Computed values

r2SCAN predicts that the (111) surface of Bi2Pt2O7 [Fd-3m] (ending in 3 O over BiPt3) has an electron work function of 4.91 eV.
r2SCAN gives a (101)-oriented surface of tetragonal Zr₂NiPdCu₂In₂ [#115] (terminated by 2 Cu, with 2 Zr beneath) an electron work function of 4.34 eV.
r2SCAN predicts that a (210)-oriented surface of orthorhombic YPtZn [#62] (Pt-terminated, with Y beneath) has an electron work function of 3.64 eV.
r2SCAN gives a (101)-oriented surface of tetragonal BaRhN [#131] (Rh-terminated, with Ba beneath) an electron work function of 3.02 eV.
r2SCAN predicts that a (101)-oriented surface of tetragonal BaRh₂GaGe [#107] (terminated by a half-occupied layer of Ba, with Rh and Ge beneath) has an electron work function of 2.57 eV.
r2SCAN gives the (011) surface of TaVW [Imma] (ending in Ta over W) an electron work function of 4.26 eV.
r2SCAN predicts that a (201̄)-oriented surface of monoclinic Mg(NO₃)₃ [#9] (O-terminated, with O and N beneath) has an electron work function of 7.86 eV.
r2SCAN gives the (11-23) surface of Ti3N [R-3c] (ending in N over 2 Ti) an electron work function of 3.97 eV.
r2SCAN predicts that a (101̄1)-oriented surface of rhombohedral CuTi₂S₄ (Cu-terminated, with 2 S beneath) has an electron work function of 5.26 eV.
r2SCAN gives the (001) surface of Cr3PtN [P-4m2] (ending in Cr over N) an electron work function of 4.22 eV.
r2SCAN predicts that a (100)-oriented surface of monoclinic Zr₂V₂C₃ [#12] (Zr-terminated, with V beneath) has an electron work function of 4.35 eV.
r2SCAN gives a (100)-oriented surface of tetragonal FeNiAl₂ [#123] (FeAl-terminated, with NiAl beneath) an electron work function of 4.66 eV.
r²SCAN+rVV10 predicts that a (103)-oriented surface of orthorhombic germanium monosulfide (GeS) [#51] (S-terminated, with Ge, S and Ge beneath) has an electron work function of 5.39 eV. In the lab, GeS (Pnma) shows a work function of 5.32 eV (photoemission).
r2SCAN gives the (001) surface of ScRhSi2 [Pnma] (ending in Sc over Si) an electron work function of 3.49 eV.
r2SCAN gives the (001) surface of Mg5Zn [P4/mmm] (ending in Mg over Mg, Mg and Zn) an electron work function of 3.68 eV.
r2SCAN gives a (111)-oriented surface of cubic MnCoRhGa [#216] (Co-terminated, with Ga beneath) an electron work function of 3.84 eV.
r2SCAN predicts that a (312̄)-oriented surface of monoclinic Fe₅Ni₇ [#12] (Fe₅Ni₇-terminated, with Fe₅Ni₇ beneath) has an electron work function of 4.90 eV.
r²SCAN+rVV10 predicts that the (101) surface of CrNbSe5 [P21/m] (ending in Se over Se, Se and Se) has an electron work function of 5.25 eV.
r2SCAN predicts that the (11-20) surface of Y3Mg3PdGa2 [P-62m] (ending in 2 Mg over PdGa2) has an electron work function of 3.76 eV.
r2SCAN gives the (001) surface of BaPtZnSn2 [P4/nmm] (ending in half a plane of Ba over Sn) an electron work function of 2.50 eV.
r2SCAN gives a (001)-oriented surface of tetragonal LaZn₂InAl [#119] (terminated by a half-occupied layer of La, with Zn beneath) an electron work function of 2.38 eV.
r2SCAN gives a (100)-oriented surface of monoclinic YSc₂ [#12] (Y-terminated, with Sc beneath) an electron work function of 2.95 eV.
r2SCAN gives a (112)-oriented surface of orthorhombic SrNi₂Si₂ [#63] (Si-terminated, with Sr beneath) an electron work function of 4.03 eV.
r2SCAN gives a (131)-oriented surface of monoclinic Ni₅O₆ [#12] (O-terminated, with Ni₅O₄ beneath) an electron work function of 4.91 eV.
r2SCAN gives the (01-12) surface of Mg2Rh3Sb2 [R3m] (ending in half a plane of Mg over Mg and 2 Rh) an electron work function of 3.53 eV.
r²SCAN+rVV10 gives the (101) surface of CuIn3As2Se2 [P-4m2] (ending in As over In and Se) an electron work function of 5.45 eV.
r2SCAN gives the (10-12) surface of SmAuGe [P63mc] (ending in half a plane of Au over Ge) an electron work function of 4.16 eV.
r²SCAN+rVV10 gives a (101̄)-oriented surface of monoclinic InTe₅ [#8] (terminated by a half-occupied layer of Te, with InTe beneath) an electron work function of 4.91 eV.
r2SCAN gives a (011̄1)-oriented surface of trigonal Pt₂Al₃ [#164] (Al-terminated, with Pt beneath) an electron work function of 4.41 eV.
r2SCAN predicts that a (110)-oriented surface of tetragonal Ir₃Ge [#140] (terminated by a half-occupied layer of Ir, with Ir beneath) has an electron work function of 4.90 eV.
r2SCAN predicts that a (011)-oriented surface of orthorhombic Fe₅Co₆Al [#71] (Fe-terminated, with Co and Al beneath) has an electron work function of 4.02 eV.
r2SCAN gives the (100) surface of V3Cr2Ga [P4/mmm] (ending in Cr2Ga over 3 V) an electron work function of 3.83 eV.